NbS in Cm by GGA-PBEsol -> density of states within about 0.2 eV of the Fermi level 0.293 states/eV per atom, mean Fermi velocity 2.309 10⁵ m/s
V2MoCr in Cmmm by vdW-DF-C09 -> density of states within about 0.4 eV of the Fermi level 0.869 states/eV per atom
RbNaI2O6 in Pm by HSE -> volume 18.8 Å³ per atom
Ga3Al2Bi2Sb3 in C2 by r²SCAN -> highest zone-centre vibration of the computed cell 304.1 cm⁻¹, energy of mixing from Ga3Al2Sb5 and Ga3Al2Bi5 in the C2 structure 6.187 meV/atom
In3Al3P5As in Cm by r2SCAN+D4 -> energy of formation -0.52 eV per atom
chalcopyrite CuAlSe2 by DFT-LDA -> volume 20.8 Å³ per atom [expt.: volume = 21.54 Å³/atom (diffraction)]
BiNbO4 in C2/c by GGA-PBEsol -> hole mass (harmonic mean over directions) 0.690 m_e, shear modulus (Hill average) 55.83 GPa, Young's modulus (Hill average) 148.4 GPa, Poisson's ratio (Hill average) 0.329, longitudinal speed of sound in a polycrystal 5.307 km/s
Cu2HgO3 in R-3m by r²SCAN -> lowest optical phonon at the zone centre (negative if imaginary) -107.8 cm⁻¹
MgZnSe2 in R-3m by AM05 (remark: doubtful: the gap is so narrow that the bands may be inverted) -> mean electron mass 0.22 electron masses
NaZn2GaO4 in I-42m, +1% biaxial strain in the (110) plane by PBEsol+U -> energy relative to the unstrained cell 1.091 meV/atom, mean in-plane stress, positive in tension 1.713 GPa
BeCdGe2Sb4 in I-4 by r²SCAN -> volume 28.4 Å³ per atom
Ba2SrO3 in Immm, -1.5% uniaxial strain along [010] by SevenNet-0 (machine-learned potential) -> volume 20.5 Å³ per atom